Q: What does LAK give for Ge6SSe2Te3 (C2/m) (remark: doubtful: this method may have relaxed the cell to another structure than the given one)?
A: The mean atomic volume is 28 Å3/atom.

Q: What does rev-vdW-DF2 give for monoclinic ordered Mo0.75W0.25O3 (Cm) (+3% biaxial strain parallel to (001))?
A: The mean atomic volume is 13 Å3/atom.

Task: estimate the DFT (PBEsol) result for rhombohedral ordered Ba0.5Sr0.5HfO3 (R3m).
Answer: mean atomic volume 14 Å3/atom

Task: estimate the rVV10 result for Hf2NbSnS8 (P2/m) (-2% uniaxial strain along [001]).
Answer: mean atomic volume 22 Å3/atom

Task: estimate the PET-OMat-S (machine-learned potential) result for tetragonal PbGe4SiN8 (I-4) (uniaxial [001] strain of -1.6%).
Answer: mean atomic volume 12 Å3/atom

Task: estimate the vdW-DF3-opt1 result for Sr2Rh2GeSi (P4mm) (-2% biaxial strain in the (001) plane).
Answer: mean atomic volume 23 Å3/atom

Task: estimate the WC result for orthorhombic Pt2CuZn (Pmmm).
Answer: mean atomic volume 14 Å3/atom

Q: What does PET-OMat-S+D3(BJ) (machine-learned potential) give for hexagonal Xe (xenon) (P63/mmc) (pressure: 1.5 GPa)?
A: The mean atomic volume is 47 Å3/atom.

Task: estimate the DFT (PBEsol) result for rhombohedral BaSnO3 (barium tin oxide) (R-3) (pressure: 5 GPa).
Answer: mean atomic volume 15 Å3/atom
Experimentally, BaSnO3 (Pm-3m) at ambient pressure has a volume of 13.87 Å³/atom (diffraction).

Task: estimate the r2SCAN meta-GGA result for rhombohedral MgCN2 (magnesium cyanamide) (R-3m).
Answer: mean atomic volume 11 Å3/atom

Q: What does r²SCAN+SOC give for hexagonal LaZnGe (P63/mmc)?
A: The mean atomic volume is 23 Å3/atom.

Q: What does DFT (PBEsol) give for triclinic SrCaIrAuIn4 (P1)?
A: The mean atomic volume is 23 Å3/atom.